TaPt2SSe5 (space group P3m1), +1.6% equibiaxial strain in (0001); r2SCAN+D3(BJ) (remark: without LO-TO splitting); top zone-centre optical mode 321 cm⁻¹
RbKBi2F8 (space group C2/m); PBEsol (remark: without LO-TO splitting); top zone-centre optical mode 420 cm⁻¹
KLaCs2I6 (space group R3), on the lattice of KLaTl2I6; PBEsol (remark: without LO-TO splitting); top zone-centre optical mode 161 cm⁻¹
ZrSe (space group P4/nmm), same cell size and shape as ZrS; PET-OMat-S (machine-learned potential) (remark: without LO-TO splitting); top zone-centre optical mode 242 cm⁻¹
MoAu3 (space group R-3m), on the lattice of MoPd3; r2SCAN (remark: without LO-TO splitting); top zone-centre optical mode 255 cm⁻¹
Mn2NiPt9 (space group P-3m1), +2.4% equibiaxial strain in (0001); PBEsol (remark: without LO-TO splitting); top zone-centre optical mode 219 cm⁻¹
YTeCl (space group P4/nmm); vdW-DF2 (remark: without LO-TO splitting); top zone-centre optical mode 253 cm⁻¹
YFe2P2 (space group I4/mmm); PET-OMat-S (machine-learned potential) (remark: without LO-TO splitting); top zone-centre optical mode 410 cm⁻¹
alpha-cristobalite GeO2, -1.5% equibiaxial strain in (100); r2SCAN (remark: without LO-TO splitting); top zone-centre optical mode 947 cm⁻¹ [experiment: unstrained GeO2 (rutile-type, P42/mnm): highest zone-centre phonon = 873 cm⁻¹ (300 K, micro-Raman spectroscopy)]
CdZn2S2Te (space group P3m1); LDA (remark: without LO-TO splitting); top zone-centre optical mode 331 cm⁻¹
BeHg4Se5 (space group I-4); r2SCAN (remark: without LO-TO splitting); top zone-centre optical mode 436 cm⁻¹
Mg2Cd2ZnS5 (space group Imm2); r2SCAN (remark: without LO-TO splitting); top zone-centre optical mode 402 cm⁻¹